Calculated properties

r2SCAN meta-GGA run on KVS2O8 (R-3), neutral V interstitial, 36-atom cell finished: greatest distance moved by any host atom = 0.582 Å
GGA-PBEsol run on Eu2H3Cl (P-3m1), neutral Eu vacancy, 24-atom cell finished: mean outward NN displacement Δr around the defect = 0.164 Å, greatest distance moved by any host atom = 0.229 Å
HISS run on NiCaSb2 (P4/nmm, tetragonal), (100) surface, d_slab = 6.5 Å (remark: doubtful: it includes the strain energy of another functional's geometry) finished: surface energy = 0.81 J m-2
rev-vdW-DF2 run on CN (Pnnm, orthorhombic), Be replacing N, 1 of 16 replaced (remark: doubtful: it includes the strain energy of another functional's geometry) finished: substitutional energy = 2.36 eV
GGA-PBEsol run on Zn7Mg5Ge6O24 (P1, triclinic) finished: ε(0) = 7.5
r2SCAN meta-GGA run on Au3Cu (Pm-3m), Ta substituting for Cu, 1 in 8 finished: substitutional energy = 0.90 eV
SCAN+rVV10 run on In3Al2NAs3Sb (Cm, monoclinic) (remark: doubtful: it includes the strain energy of another functional's geometry) finished: formation energy from the elements = -0.33 eV per atom
r2SCAN+SOC run on CuLaCa2 (P4mm, tetragonal), (110) surface, d_slab = 10.2 Å finished: computed band-gap energy = 0.00 eV
GGA-PBEsol run on MoW4Nb (Amm2, orthorhombic), Hf replacing Nb, 1 of 6 replaced finished: density of states N(E) averaged over approximately EF ± 0.4 eV = 0.439 states/eV per atom
GGA-PBEsol run on Zn4Pt5Mg (P4/mmm, tetragonal), (101) surface, d_slab = 8.5 Å finished: density of states N(E) averaged over approximately EF ± 0.2 eV = 0.321 states/eV per atom
PET-OMAD-S (machine-learned potential) run on In2Cu2SiGeSe8 (C2, monoclinic) finished: polycrystalline shear wave velocity = 1.883 km s⁻¹, θD^el = 214.5 K
r2SCAN+D3(BJ) run on Hf2ZrS3Se3 (P31m), sheet, 1 layer finished: energy of cleavage = 0.34 J m-2
HSE06 hybrid DFT run on Sn4Pb2S3Se3 (P2/m, monoclinic), Ga replacing Sn (site 1 of 2), 1 of 8 replaced finished: computed energy separation between the highest filled and lowest empty states = 0.000 eV
GGA-PBEsol run on K2TiSnO6 (P4mm), Pb substituting for Sn, 1 in 4 finished: density of states N(E) averaged over approximately EF ± 0.4 eV = 0.675 states/eV per atom, spin polarisation near the Fermi level = -44.64 %, total magnetic moment per cell = 7.784 μB, maximum local spin moment = 0.450 μB
HSE06 hybrid DFT run on Ac2S2Te (P-3m1, trigonal), (11-20) surface, d_slab = 4.8 Å finished: computed minimum direct band gap = 2.976 eV
r2SCAN meta-GGA run on Pd2B (Pnnm, orthorhombic), Cd replacing Pd, 1 of 16 replaced finished: substitutional energy = 1.28 eV
r2SCAN meta-GGA run on ZnAuSrSi2 (I-4m2, tetragonal), (100) surface, d_slab = 6.4 Å finished: density of states N(E) averaged over approximately EF ± 0.2 eV = 0.397 states/eV per atom
HSE06 hybrid DFT run on neptunium tribromide (NpBr3) (P6_3/m, hexagonal), (0001) surface, d_slab = 4.4 Å finished: net spin moment = 1.00 μ_B/atom
r2SCAN+D3(BJ)-ATM run on Ag2SnSe3 (Cmc21) (remark: doubtful: the gap is so narrow that the bands may be inverted) finished: effective mass of electrons = 0.04 m_e
r2SCAN meta-GGA run on Pt3Zr2Se10 (P-3m1, trigonal), neutral Se-on-Pt antisite (site 2 of 2), supercell of 45 atoms finished: density of states N(E) averaged over approximately EF ± 0.4 eV = 0.154 states/eV per atom
rigid-ion Morse (force field) run on SrBaLi4O4 (C2/m, monoclinic) (remark: doubtful: the cell and its end members may not have kept one structure) finished: ΔH_mix relative to Li2SrO2 (P-3m1) and Li2BaO2 (P-3m1) = 8.592 meV/atom
r2SCAN meta-GGA run on YK3B2O6 (Pnnm, orthorhombic) finished: lattice parameter a = 6.800 Å, b lattice parameter = 9.365 Å, unit cell dimension c = 5.533 Å
HISS run on RhNb, thin film exposing the (001) face, ~11 Å thick finished: density of states N(E) averaged over approximately EF ± 0.2 eV = 0.527 states/eV per atom
r2SCAN meta-GGA run on W4NbTa2 (Cm, monoclinic), neutral W-site vacancy (site 3 of 4), 28-atom host supercell, chemical potentials taken from the elemental phases finished: E_form = 4.14 eV
r2SCAN+rVV10 run on BiPtHf6 (Pm-3, cubic), Zn replacing Pt, 1 of 4 replaced finished: density of states N(E) averaged over approximately EF ± 0.4 eV = 0.712 states/eV per atom
r2SCAN+rVV10 run on SnAt2 (P6_3mc, hexagonal), nanosheet, 3-layer stack finished: energy of cleavage = 0.24 J m-2
SG4 run on Al3Pd2PtZr3 (P31m, trigonal), Au replacing Pd, 1 of 6 replaced finished: density of states N(E) averaged over approximately EF ± 0.4 eV = 0.645 states/eV per atom
MACE-MPA-0 (machine-learned potential) run on wadsleyite (Mg2SiO4) (Imma), In substituting for Mg (site 1 of 3), 1 in 8 finished: substitutional energy = 4.78 eV
HSE06 hybrid DFT run on GaAl4AsSb4 (R3m), (11-20) surface, 8.6 Å film finished: computed band-gap energy = 1.38 eV
GGA-PBEsol run on Cr5Ba5O14 (P-3m1, trigonal) (remark: not the ground state) finished: maximum local spin moment = 2.008 μB; vs measured: ordered moment 1.4 μB (5-layer polytype, for Cr, 5 K, neutron powder diffraction)
SG4 run on GaCu2RhSc4 (R-3m, rhombohedral), (10-10) surface, d_slab = 5.3 Å (remark: doubtful: it includes the strain energy of another functional's geometry) finished: surface energy = 1.69 J m-2
r2SCAN+D3(BJ) run on Pd3Y4Ge (Pmm2, orthorhombic), neutral Ge-site vacancy, supercell of 32 atoms finished: density of states N(E) averaged over approximately EF ± 0.4 eV = 0.645 states/eV per atom